formula; symmetry; case; measured; functional; cell volume per atom [Å³/atom]
tetragonal Sn2Ta; I4/mcm, tetragonal; -; Sn2Ta (Fddd): volume = 22.04 Å³/atom (diffraction); r2SCAN-L; 22.5
tetragonal MoNiTa2; P4/mmm, tetragonal; -; -; PET-OMat-S (machine-learned potential); 15.7
tetragonal As2Ga4SeSn; I-42m, tetragonal; -; -; TM; 24.6
monoclinic Au5Sn; C2/m, monoclinic; -; Au5Sn (R32): volume = 17.88 Å³/atom (diffraction); r2SCAN; 18.4
rhombohedral ordered SnS0.25Se0.75; R-3m, rhombohedral; [1-100] axis strained uniaxially by -3.6%; -; vdW-DF-C09; 26.3
trigonal BaSi2; P-3m1, trigonal; +0.75% isotropic strain within the (0001) plane; unstrained BaSi2 (P-3m1): volume = 25.20 Å³/atom (diffraction); PET-OMAD-S (machine-learned potential); 24.8
Y2LuAlO; P4/mmm; at 15 GPa; -; MACE-MPA-0 (machine-learned potential); 18.2
In3GaP3Bi; Cm; -; -; MACE-MPA-0 (machine-learned potential); 27.9
tetragonal B2InP4Sc; I-42m, tetragonal; -; -; r2SCAN; 17.2
monoclinic Ag3Al5; P2/m, monoclinic; -; -; vdW-DF2; 18.4
orthorhombic TiVW2; Cmmm, orthorhombic; -; -; HSE06; 15.2
WHfMoO6; P312; -; -; r2SCAN; 11.4